{"formula": "BaSe2S", "sg": "P2_1", "xc": "DFT-HSE06", "computed least direct gap [eV]": 2.11}
{"formula": "AsSe2", "sg": "P21", "xc": "rev-vdW-DF2", "computed least direct gap [eV]": 0.48}
{"formula": "SbAs3Te6", "sg": "P2_1/m", "xc": "DFT-HSE06", "computed least direct gap [eV]": 0.77}
{"formula": "mercury(II) tungstate", "sg": "P2/c", "xc": "DFT-HSE06", "computed least direct gap [eV]": 3.70}
{"formula": "BiGeTe3", "sg": "R-3", "xc": "DFT-HSE06", "computed least direct gap [eV]": 0.83, "computed band gap with spin-orbit coupling [eV]": 0.16}
{"formula": "huntite-type neodymium gallium borate", "xc": "DFT-HSE06", "remark": "4f levels left out", "computed least direct gap [eV]": 6.80}
{"formula": "Ca10Al6Ge9", "sg": "R-3m", "xc": "DFT-HSE06", "computed least direct gap [eV]": 0.32}
{"formula": "magnesium thioaluminate", "sg": "P-3m1", "xc": "DFT-HSE06", "computed least direct gap [eV]": 3.18, "expt.": "MgAl2S4 (Pnma): band gap 4.33 eV (single crystal, 13 K, optical absorption)"}
{"formula": "cubic ruthenium diselenide", "xc": "DFT-HSE06", "computed least direct gap [eV]": 1.41}
{"formula": "Sr6HfO8", "sg": "Fm-3m", "xc": "DFT-HSE06", "computed least direct gap [eV]": 5.14, "density [g/cm³]": 5.33, "energy above competing phases [meV/atom]": 11}
{"formula": "Ho3GaO6", "sg": "Cmc2_1", "xc": "DFT-HSE06", "remark": "4f levels left out", "computed least direct gap [eV]": 5.47}
{"formula": "Cu2HgSiTe3Se", "sg": "Cm", "xc": "DFT-HSE06", "computed least direct gap [eV]": 0.82, "computed band gap with spin-orbit coupling [eV]": 0.63, "density [g/cm³]": 6.33, "energy above competing phases [meV/atom]": 15}
{"formula": "α-antimony(III) telluride", "xc": "DFT-HSE06", "computed least direct gap [eV]": 0.64}
{"formula": "triclinic copper(II) tungstate", "xc": "DFT-r2SCAN", "computed least direct gap [eV]": 1.30}
{"formula": "InAlSeS2", "sg": "Cc", "xc": "DFT-r2SCAN", "computed least direct gap [eV]": 2.60}
{"formula": "Ho3ScO6", "sg": "Ia-3", "xc": "DFT-HSE06", "remark": "4f levels left out", "computed least direct gap [eV]": 5.38, "computed band gap with spin-orbit coupling [eV]": 5.35}
{"formula": "LaI2Br", "sg": "Cmc21", "xc": "HSE06+D3", "computed least direct gap [eV]": 2.97, "density [g/cm³]": 5.71, "energy above competing phases [meV/atom]": 20}
{"formula": "SrMg2UN4", "sg": "Fmm2", "xc": "DFT-HSE06", "computed least direct gap [eV]": 2.52}
{"formula": "CaZrTi2O7", "sg": "P-1", "xc": "DFT-HSE06", "computed least direct gap [eV]": 4.77, "computed band gap with spin-orbit coupling [eV]": 4.71, "density [g/cm³]": 4.47, "energy above competing phases [meV/atom]": -4}
{"formula": "indium monosulfide", "sg": "R3m", "xc": "HSE06+D3", "computed least direct gap [eV]": 1.67, "computed band gap with spin-orbit coupling [eV]": 1.67, "density [g/cm³]": 4.81, "energy above competing phases [meV/atom]": 28, "expt.": "InS (Pnnm): density 5.18 g/cm³; InS (orthorhombic, Pnnm): band gap 1.9 eV; InS (β, orthorhombic): smallest direct gap 2.58 eV"}
{"formula": "CaGa2Te4", "sg": "Cccm", "xc": "DFT-HSE06", "computed least direct gap [eV]": 1.22}
{"formula": "LiCrGeO4", "sg": "Imma", "xc": "DFT-HSE06", "computed least direct gap [eV]": 4.95, "computed band gap with spin-orbit coupling [eV]": 4.47}
{"formula": "AgCuZnSiTe4", "sg": "I-4", "xc": "DFT-HSE06", "computed least direct gap [eV]": 0.99, "computed band gap with spin-orbit coupling [eV]": 0.75}
{"formula": "NaDyS2", "sg": "R-3m", "xc": "DFT-HSE06", "remark": "4f levels left out", "computed least direct gap [eV]": 4.05}